Compound, Space group, Case, Method, Remark, Result, observed
Al₂In, "Pmmn, No. 59", -, DFT-LDA, -, density of electronic states g(E) within roughly 0.2 eV on either side of the Fermi level 0.445 states/eV per atom, -
Mg₂AlB₆, "R3̄m, No. 166", -, PET-OMAD-S (machine-learned potential), -, S-wave velocity of the polycrystalline material 6.661 km/s; Debye temperature from elastic wave velocities 1049 K, -
MnCo₂Pb₃, "Cmmm, No. 65", -, SevenNet-l3i5 (machine-learned potential), -, lowest optical-branch frequency at the BZ center (negative for an imaginary mode) 31.38 1/cm, -
LaInSiGe, P3m1, -, HSE, -, calculated band-gap energy 0.00 eV, -
Ti₂C (dititanium carbide), "P4₂/mnm, No. 136", -, HSE, -, density of electronic states g(E) within roughly 0.2 eV on either side of the Fermi level 0.445 states/eV per atom, -
WRuCoIr, "Pmmm, No. 47", -, GGA-PBEsol, -, lowest optical-branch frequency at the BZ center (negative for an imaginary mode) 98.27 1/cm, -
Ba₃SrHf₂Se₆S₂, "C2, No. 5", -, MACE-MPA-0 (machine-learned potential), -, arithmetic mean of the Voigt and Reuss shear moduli 12.27 GPa; E_VRH 32.36 GPa; highest Γ-point phonon frequency of the simulation cell 343.4 1/cm; ΔH_mix relative to Ba₃SrHf₂S₈ (C2) and Ba₃SrHf₂Se₈ (C2) -15.04 meV/atom; νH 0.319; longitudinal sound velocity vl (polycrystalline) 3.047 km/s, -
Y₄N₂Br₅Cl, "Cm, No. 8", -, r2SCAN+D3(BJ)-ATM, -, cell volume per atom 24.9 A^3/atom, -
MnFeB2, Amm2, "+4.5% biaxial strain in the (001) plane, other dimensions held", PBEsol+DMFT, -, max. long-lived d moment (PM state) 1.959 Bohr magnetons; maximum short-time (τ = 0) d-shell moment 2.627 Bohr magnetons, -
La3FeSb, P4mm, -, optB88-vdW, -, lowest optical-branch frequency at the BZ center (negative for an imaginary mode) 45.41 1/cm, -
SrPtP, "P6₃/mmc, No. 194", -, r²SCAN, -, enthalpy of formation -1.25 eV atom⁻¹, -
SnS₂ (tin(IV) sulfide), "I4̄2d, No. 122", -, GGA-PBEsol, -, mean high-frequency relative permittivity 5.917; long-wavelength refractive index n∞ averaged over polarisation directions 2.433; birefringence (ne − no) 0.103, "SnS2 (CdI2 type, P-3m1): size of the birefringence = 0.69 (single crystal, at 690 nm); SnS2 (P-3m1): electronic permittivity = 5.7 (along c), refractive index = 2.85 (at 589 nm, middle principal value)"
PdIrGe, P4/nmm, -, SevenNet-0 (machine-learned potential), -, enthalpy of formation -0.37 eV atom⁻¹, -
HfTiZrSn, "P4mm, No. 99", -, GGA-PBEsol, -, density of electronic states g(E) within roughly 0.2 eV on either side of the Fermi level 1.333 states/eV per atom; average Fermi velocity 2.354 10⁵ m/s; direction-averaged Drude plasma frequency 3.609 eV; ωp (basal plane) 4.070 eV; Drude plasma frequency for light polarized along c 2.438 eV; ρ × λ (directional average) 11.38 10⁻¹⁶ Ω m², -
Au₃NbSe₂STe, "Cm, No. 8", -, revTPSS, -, electron effective mass 0.26 m0, -
ScAgS₂, "P3m1, No. 156", -, TASK, -, electron effective mass 1.01 m0, -
Au2Al, C2/m, -, r²SCAN, -, average nearest-neighbor distance at the 12-coordinate Au site 2.944 Å, -
BaLi₂AlS₄, "I222, No. 23", -, HSE, -, density of electronic states g(E) within roughly 0.2 eV on either side of the Fermi level 0.854 states/eV per atom, -
RbLiGeF₆, "P312, No. 149", +3.6% shear strain between [0001] and [1-100], GGA-PBEsol, without LO-TO splitting, top zone-centre optical mode 586 1/cm, -
Ga₂B₂N₃Sb, "R3m, No. 160", -, HSE, -, calculated band-gap energy 0.00 eV, -
Ir₄S₃OCl₄, "P3m1, No. 156", -, r2SCAN+D3(BJ), doubtful, electron effective mass 1.62 m0, -
AgTl₂AlF₆, "Fm3̄m, No. 225", -, HSE06+BSE, -, ground-state direct-exciton binding energy 1.927 eV; refractive index n at 589 nm with electron-hole interaction 1.865, -
LaCu₂Al, "R3̄m, No. 166", -, GGA-PBEsol, -, elastic stiffness constant C13 56.36 GPa; elastic stiffness constant C33 91.16 GPa; elastic stiffness constant C44 20.45 GPa; νH 0.329; longitudinal sound velocity vl (polycrystalline) 4.342 km/s; S-wave velocity of the polycrystalline material 2.192 km/s, -
Hf₆ScInN₂, "Amm2, No. 38", -, r²SCAN, -, cell volume per atom 18.2 A^3/atom, -